Calculations on Sn3Si4C5Ge2 (Cm) (at 4.5 gigapascals) with SCAN yield a DOS within ~0.4 eV of EF of 0.144 states/eV per atom.
Calculations on kagome LuMn6Sn6 (+2% isotropic strain within the (0001) plane) with r2SCAN yield a DOS within ~0.4 eV of EF of 0.674 states/eV per atom, a spin polarization near the Fermi level of -45.19 % and a maximum local spin moment of 3.403 μB. Measurements on unstrained LuMn6Sn6 (P6/mmm) find an ordered moment of 2.15 μB (for Mn, roughly, at 2 K, by neutron diffraction).
Calculations on TiTaNbC3 (P3m1) with PBE yield a DOS within ~0.4 eV of EF of 0.317 states/eV per atom.
Calculations on HfNb2N3 (P4/mmm) (at 6 gigapascals) with r2SCAN yield a DOS within ~0.4 eV of EF of 0.424 states/eV per atom.